Computed values

geikielite (MgTiO3) in R-3
functional: DFT (LDA)
electronic permittivity: 4.77

D022 VNi3 in I4/mmm
functional: vdW-DF3-opt2
net magnetic moment: 0.00 μB per atom

EuF2 in Fm-3m
functional: vdW-DF3-opt2
bulk modulus: 74 GPa
lab value: bulk modulus 64.4 GPa (fluorite, single crystal, 300 K, adiabatic, from single-crystal constants, ultrasonic pulse)

orthorhombic tungsten telluride
functional: r²SCAN+D3
net magnetic moment: 0.00 μB per atom

chalcopyrite copper gallium selenide
functional: OFR2
formation energy: -0.51 eV per atom
lab value: formation enthalpy -316.6 kJ/mol

alpha-tantalum metal
functional: revTPSS
net magnetic moment: 0.00 μB per atom

zinc telluride, using the r2SCAN-rVV10 relaxed structure
functional: evGW0
calculated band gap: 2.78 eV
lab value: band gap 2.25 eV (cubic, 300 K)

ErAu in Pm-3m
functional: LAK
formation energy: -0.84 eV per atom

α-nickel monosulfide
functional: vdW-DF2
spin moment of Ni: 0.90 μB
lab value: ordered moment 1.5 μB (B8, for Ni, 0 K)

cubic BaF2 in Fm-3m
functional: DFT-HSE06
remark: of the electrons alone, at long wavelengths
refractive index: 1.48
birefringence: 0.000
lab value: refractive index 1.5 (emission peak 310 nm)

C15 LuRh₂ in #227
functional: optB88-vdW
lattice constant a: 7.456 Å
lab value: a = 7.412 Å (C15 Cu2Mg type)

molybdenum diiodide in #64
functional: PBE+U
remark: it relaxed far from the starting structure
volume: 48.2 Å³ per atom
lab value: volume 34.64 Å³/atom (diffraction)

As2 Cd4 I3 in #205, using the r2SCAN-rVV10 relaxed structure
functional: G0W0 and the Wannier-Mott model, for the lowest exciton, which may be dark or indirect
remark: with the binding by the Wannier–Mott model
calculated optical gap: 2.27 eV

orthorhombic neodymium orthoferrite
functional: r²SCAN+D3
remark: in its own antiferromagnetic order; 4f moments left out
net magnetic moment: 0.00 μB per atom

perovskite potassium copper trifluoride in #140
functional: vdW-DF2
spin moment of Cu: 0.62 μB
lab value: ordered moment 0.49 μB (for Cu, neutron diffraction)

monoclinic cupric fluoride
functional: PBE+D3
spin moment of Cu: 0.62 μB
lab value: ordered moment 0.75 μB (monoclinic distorted rutile, for Cu, neutron powder diffraction)

wurtz-stannite AgCd₂GaS₄
functional: optB88-vdW
lattice constant a: 8.210 Å
lattice constant b: 6.965 Å
lattice constant c: 6.682 Å
lab value: a = 8.139, b = 6.939, c = 6.601 Å (on the paper's own axes)

Fe2 Ge3 in #116
functional: DFT-r2SCAN
calculated band gap: 0.45 eV

HoN in Fm-3m
functional: DFT-HSE06
formation energy: -1.84 eV per atom
lab value: formation enthalpy -356 kJ/mol (rock salt)

Cs1 In1 Te2 in #15
functional: DFT-PBE
volume: 45.8 Å³ per atom
lab value: volume 42.56 Å³/atom (293 K, diffraction)

tetragonal scheelite BVO in #88, based on the r2SCAN crystal structure
functional: CAM-B3LYP
calculated least direct gap: 6.25 eV

B4 Cr3 in #71
functional: DFT-PBEsol
formation energy: -0.51 eV per atom
lab value: formation enthalpy -281.2 kJ/mol (orthorhombic, 298 K)

L12 LuPt₃ in #221
functional: r²SCAN+D4
formation energy: -1.12 eV per atom

indium in #139
functional: MS2
longitudinal speed of sound: 2.77 km/s
transverse speed of sound: 1.09 km/s
Debye temperature: 122 K
lab value: longitudinal speed of sound 2.56 km/s (polycrystal, 293 K), transverse speed of sound 710 m/s, or 0.71 km/s (A6 (tetragonal)), Debye temperature 109 K (0 K, calorimetric)

C14 ScMn₂ in #194
functional: r²SCANh
spin moment of Mn: 4.00 μB

cesium triborate in #19
functional: r²SCAN+rVV10
cohesive energy: 6.40 eV per atom

B2 ScAl
functional: DFT-r2SCAN
lattice constant a: 3.372 Å
lab value: a = 3.45 Å (CsCl type, 298 K)

cubic SrF2 in Fm-3m, on the r2SCAN structure
functional: r²SCAN with independent particles and G0W0's gap, at 589 nm
refractive index: 1.42
birefringence: 0.000
lab value: refractive index 1.4371 (at 632.8 nm)

monoclinic GaTe in C2/m
functional: vdW-DF2
remark: without LO-TO splitting
highest zone-center phonon frequency: 241 cm⁻¹
lab value: highest zone-centre phonon 280 cm⁻¹ (monoclinic layered, 300 K, Raman spectroscopy)

Ge2 Hf3 in #127
functional: DFT-r2SCAN
formation energy: -0.76 eV per atom

wurtzite-stannite Cu₂CdSiS₄, based on the r2SCAN crystal structure
functional: r²SCANh
calculated band gap: 2.16 eV
lab value: band gap 2.45 eV (orthorhombic)

CuAl2-type iron digermanide
functional: HSE06+D3
remark: in its own antiferromagnetic order
net magnetic moment: 0.00 μB per atom